Computed values

| compound | symmetry | case | observed | functional | remark | result |
|---|---|---|---|---|---|---|
| tetragonal Pb2TiRuO6 | P4/mmm, No. 123 | - | - | MACE-MPA-0 (machine-learned potential) | without LO-TO splitting | highest-frequency Γ mode without LO–TO splitting 621 cm^-1 |
| Ru2FeSn | Fm-3m | - | - | AM05 | - | elastic-constant Debye temperature T_D 411.9 K |
| cubic SnS2 | Fd-3m, No. 227 | - | SnS2 (P-3m1): formation enthalpy -150 kJ/mol, or -0.53 eV/atom (298 K, thermochemical tables) | TPSS | doubtful: it includes the strain energy of another functional's geometry | formation enthalpy -0.45 eV/atom |
| Ta2PdS6 | - | sheet, +1% biaxial strain in its plane | - | PET-OMAD-S (machine-learned potential) | - | elastic strain energy 2.204 meV per atom; avg. in-plane σ_2D (tension > 0) 1.074 N/m |
| hexagonal MgTiInC | P-6m2, No. 187 | - | - | DFT-PBEsol | - | density of states within about 0.2 eV of the Fermi energy 0.313 states/eV per atom |
| ScPb2NbO6 | P4/mmm | - | - | DFT (r2SCAN) | doubtful | harmonic mean of the directional hole effective masses 0.496 m_0 |
| rhombohedral KNbO3 | R3m | - | KNbO3 (P4mm): volume 12.98 Å³/atom (diffraction) | DFT (LDA) | - | volume 12.4 Å^3/atom |
| orthorhombic CSi7 | Amm2, No. 38 | biaxially strained by -1.2% in the (100) plane | - | DFT (r2SCAN) | - | lattice constant a 3.672 Å; length of lattice vector b 7.268 Å; c-axis lattice parameter 10.27 Å; mass density 2.529 g cm⁻³; mean NN distance 2.130 Å; minimum first-shell coordination distance d_min of C 1.973 Å |
| B2NP | R3m | +2% biaxial strain in the (0001) plane | - | GFN1-xTB (tight binding) | - | minimum optical phonon frequency ω_min at the Γ point (imaginary modes negative) 280.3 cm^-1 |
| orthorhombic TaNb3O8 | Pmmm, No. 47 | biaxially strained by +0.5% in the (001) plane | - | DFT-PBEsol | - | volume 11.8 Å^3/atom |
| tetragonal InYAl2N4 | P-42m, No. 111 | - | - | rVV10 | - | calculated smallest direct gap 1.627 eV |
| SrCrO2 | P4/mmm | - | - | PBEsol+U | - | magnetization M 0.00 Bohr magnetons per atom |
| trigonal CdHgTe2 | P3m1, No. 156 | biaxially strained by +1% in the (0001) plane | - | DFT (LDA) | - | calculated VBM–CBM gap 0.00 eV |
| monoclinic HfSn3O8 | C2/m, No. 12 | biaxially strained by +1.6% in the (001) plane | - | DFT-PBE | - | electron effective mass m* 0.26 m_0 |
| rhombohedral As | - | +1.2% [1-100] uniaxial strain | unstrained As (R-3m): a = 3.76, c = 10.547 Å (299 K, diffraction); unstrained As (grey metallic (rhombohedral), R-3m): density 5.72 g/cm³ | PBE+D3(BJ) | - | lattice constant a 3.821 Å; c-axis lattice parameter 10.04 Å; mass density 5.927 g cm⁻³; mean NN distance 2.537 Å; minimum first-shell coordination distance d_min of As 2.537 Å; longest As–X distance (X = first-shell neighbor) 2.557 Å |
| rock-salt PbTe | Fm-3m | +2.4% uniaxial strain along [001] | - | DFT-PBE | - | minimum optical phonon frequency ω_min at the Γ point (imaginary modes negative) -39.88 cm^-1 |